[r2SCAN+rVV10] CrK₂O₄ (space group Pnma, no. 62): atomisation energy per atom = 4.61 eV atom⁻¹
[PBE+D3] rutile-type F₂Mn (remark: D3 may have made this false): optical permittivity ε_opt = 2.90 [observed: electronic permittivity = 2.25 (rutile, single crystal, along c, infrared reflectivity)]
[B3LYP] spinel Cr₂HgSe₄: theoretical minimum direct band gap = 0.98 eV [observed: optical gap = 0.84 eV (spinel, 298 K)]
[DFT-r2SCAN] Th3P4-type Hf₃N₄: shear modulus (isotropic average) = 127 GPa, Young's modulus (isotropic average) = 321 GPa, isotropic Poisson's ratio = 0.266, C11 = 424 GPa, C12 = 131 GPa, C13 = 131 GPa
[DFT-r2SCAN] cubic Laves phase Al₂La: bulk modulus K = 71 GPa [observed: bulk modulus = 69 GPa]
[RPBE] FeLaO₃ perovskite (space group Pnma, no. 62): atomic volume = 12.8 Å^3/atom [observed: volume = 12.14 Å³/atom (275 K, diffraction)]
[DFT-PBE] covellite CuS (space group P63/mmc): E_f = -0.20 eV atom⁻¹ [observed: formation enthalpy = -53.1 kJ/mol (298 K)]
[r2SCAN-L] Mn5Si3-type Zr5Si3 (space group P63/mcm): E_f = -0.80 eV atom⁻¹ [observed: formation enthalpy = -613 kJ/mol]
[r2SCANh] demicheleite-(I) (BiIS) (space group Pnma, no. 62): E_f = -0.48 eV atom⁻¹ [observed: formation enthalpy = -120 kJ/mol (at 298 K, by electromotive force measurements)]
[optB88-vdW] B₄Mn (space group P2₁/c, no. 14): atomic volume = 7.3 Å^3/atom [observed: B4Mn (C2/m): volume = 7.33 Å³/atom (diffraction)]
[DFT-PBE] Mn2Al3Si3O11(OH)3 (space group P21/m): shear modulus (isotropic average) = 71.2 GPa, Young's modulus (isotropic average) = 180 GPa, isotropic Poisson's ratio = 0.260, C11 = 197 GPa, C12 = 82.2 GPa, C13 = 75.6 GPa
[LAK] bixbyite In2O3 (space group Ia-3): C33 = 250 GPa, C44 = 62.5 GPa, C66 = 62.5 GPa
[HSE06+D3] La₂MgO₆Ti (space group P2₁/c, no. 14): E_f = -3.51 eV atom⁻¹
[DFT-PBE] UB2 (space group P6/mmm): E_f = -0.60 eV atom⁻¹ [observed: formation enthalpy = -161.6 kJ/mol (298 K)]
[PBE+D3] HfO₃Pb (space group Pbam, no. 55): C33 = 249 GPa, C44 = 71.6 GPa, C66 = 81.1 GPa
[RPBE] zinc-blende AsGa (space group F-43m, no. 216): vL = 4.67 km/s, transverse speed of sound = 2.82 km/s, Debye temp. = 318 K [observed: longitudinal speed of sound = 5.15 km/s (acoustic velocity for backward Brillouin scattering), transverse speed of sound = 3.35 km/s (single crystal, 300 K, piezoelectrically active shear mode), Debye temperature = 345 K (zincblende, 0 K, from elastic constants)]